Calculated properties

PBE+D4 run on LiCu7O4 [C2/m] (remark: doubtful: it includes the strain energy of another functional's geometry) finished: E_form = -0.49 eV per atom
PBEsol run on rock-salt tin antimonide, ε_[001] = +1%, uniaxial finished: min. optical phonon freq. at Γ (imag. as negative) = 67.39 cm⁻¹
PBEsol run on Ti2NbVSi8 [C222] finished: average volume per atom = 13.7 A^3/atom
PBE run on PbSi5C3Ge3 [P3m1] finished: average DOS within approximately ±0.4 eV of the Fermi level = 0.106 states/eV per atom
PET-MAD-S 1.6 (machine-learned potential) run on GeHf2C2Sn [Imm2] finished: E_form = -0.02 eV per atom
r2SCAN run on MgY2CrO6 [P21/c] finished: largest on-site spin moment = 2.020 μ_B
PBEsol run on rock-salt lead selenide [Fm-3m], +1% (111) biaxial strain finished: average volume per atom = 29.9 A^3/atom; vs expt.: unstrained PbSe (Fm-3m): volume = 28.67 Å³/atom (298 K, diffraction)
PBE run on CdZnSnO4 [Imma] (remark: doubtful: the gap is so narrow that the bands may be inverted) finished: average electron effective mass = 0.16 m_0
EAM (force field) run on Fe7Co [Cmmm] finished: B_0 = 175 GPa
PBEsol run on Ca2MgPdZn [Imm2] finished: E_form = -0.41 eV per atom
HSE06@PBE run on 1T-hafnium disulfide, +2% (0001) biaxial strain finished: calculated minimum direct energy gap = 2.809 eV
PBE run on thallium antimony telluride [R-3m] finished: E_form = -0.23 eV per atom